Computed values

GAM gives HfCoNiSi₂ (I-4m2, No. 119) a volume of 12.8 Å³ per atom.

PET-OMAD-S+D3(BJ) (machine-learned potential) predicts that ordered Al₂Se₀.₅S₂.₅ (P1, No. 1) has a volume of 20.8 Å³ per atom.

DFT (LDA) gives Sr₂InBiO₆ (C2/m, No. 12) a volume of 14.0 Å³ per atom.

DFT-PBEsol predicts that ZnTlAlS₄ (I-4, No. 82) has a volume of 22.1 Å³ per atom.

DFT-PBEsol gives Na₂NiO₂ (P-3m1, No. 164) a volume of 13.6 Å³ per atom. In the lab, Na2NiO2 (Cmc21) shows a volume of 11.84 Å³/atom (diffraction).

r2SCAN+SOC predicts that Hf₄AuC₂P (P-6m2, No. 187) has a volume of 15.7 Å³ per atom.

DFT-HSE06 gives FePtAl₂ (P4/mmm, No. 123) a volume of 12.6 Å³ per atom.

DFT-PBEsol predicts that Zn3SeTe2 (Imm2) has a volume of 26.0 Å³ per atom.

PBEsol+D3(BJ) gives Cd₂ZnSSe₂ (P3m1, No. 156) a volume of 24.8 Å³ per atom.

DFT-PBEsol gives rhombohedral KNbO₃ (R3m, No. 160) a volume of 12.8 Å³ per atom. Experiment gives KNbO3 (P4mm) a volume of 12.98 Å³/atom (diffraction).

DFT-PBEsol gives ScGaAlN3 (P3m1) (+1.5% biaxial strain in the (0001) plane) a volume of 9.9 Å³ per atom.

DFT (LDA) predicts that PbF₂ (Fm-3m, No. 225) has a volume of 16.3 Å³ per atom. Experimentally, PbF2 (Fm-3m) has a volume of 18.02 Å³/atom (diffraction).

DFT-PBEsol predicts that Ti₃ZnC (P6₃/mmc, No. 194) has a volume of 13.7 Å³ per atom.

HISS predicts that SrNbP₂O₈ (C2/m, No. 12) has a volume of 13.6 Å³ per atom.

AM05 predicts that KNaZn₂Bi₂ (P4mm, No. 99) has a volume of 29.0 Å³ per atom.

DFT-PBEsol gives ordered Cd₀.₂₅Hg₀.₇₅Te (R3m, No. 160) (at a pressure of 0.5 GPa) a volume of 34.0 Å³ per atom.

r2SCAN+SOC predicts that Y₃PdAg₂ (P4/mmm, No. 123) (at a pressure of 1.5 GPa) has a volume of 22.6 Å³ per atom.

DFT-HSE06 predicts that NbFeIrNi (P2/m, No. 10) has a volume of 13.6 Å³ per atom.

PET-OMAD-S (machine-learned potential) predicts that ZnSbAs (P3m1, No. 156) has a volume of 21.1 Å³ per atom.

EAM (force field) predicts that Ti₄Mo (C2/m, No. 12) has a volume of 17.3 Å³ per atom.

HISS predicts that LuCo₂Ge₂ (I4/mmm, No. 139) (-3% [001] uniaxial strain) has a volume of 14.6 Å³ per atom.

HSE06+D3(BJ) gives GaB₂N₂P (P3m1, No. 156) a volume of 10.4 Å³ per atom.

DFT-HSE06 gives NbWSi (Fmmm, No. 69) a volume of 15.2 Å³ per atom.

DFT-PBEsol predicts that LaBiFeAlO6 (R3) (remark: not the ground state) has a volume of 11.5 Å³ per atom.